First-principles data

Q: What does PBEsol give for V2CSi in R-3m?
A: The formation energy from the elements is -0.5 eV/atom.

Q: What does LDA give for a 2D sheet of WSSe in P-3m1, no. 164 (1 layer)?
A: The theoretical bandgap energy is 1.8 eV.
Experimentally, WSSe (P3m1) has an optical gap of 1.84 eV (film, 1 layer, photoluminescence band centre).

Q: What does PBE give for a neutral Al vacancy defect in ScGa2AlO6 in R3, no. 146 (40-atom cell)?
A: The net spin magnetic moment per cell is 3 μ_B and the maximum local spin moment is 0.254 μ_B.

Q: What does LDA give for a neutral Pt vacancy defect in PtPdTe2Se2 in Pm, no. 6 (24-atom cell, from the pure elements) (remark: doubtful: it includes the strain energy of another functional's geometry)?
A: The formation enthalpy is 1.7 eV.

Task: estimate the PBE+D3 result for KAg3Se2 in C2/m, no. 12 (remark: doubtful: it includes the strain energy of another functional's geometry).
Answer: formation energy from the elements -0.4 eV/atom

Q: What does optB88-vdW give for a (101) slab of NaGaSe2 in I4/mcm, no. 140 (7.4 Å film) (remark: doubtful: it includes the strain energy of another functional's geometry)?
A: The surface energy σ is 0.6 J/m².

Task: estimate the r2SCAN result for a (10-11) slab of Ir4Cd in R-3m, no. 166 (7.1 Å film).
Answer: surface energy σ 2.2 J/m²

Task: estimate the PBEsol result for Ag2CuIn in P3m1, no. 156.
Answer: DOS within ~0.2 eV of EF 0.276 states/eV per atom, Fermi velocity averaged over the Fermi surface 10.68 10⁵ m/s, Voigt–Reuss–Hill shear modulus 24.97 GPa, aggregate Young's modulus Y (VRH) 69.18 GPa, elastic tensor component C11 130.3 GPa and elastic tensor component C12 90.36 GPa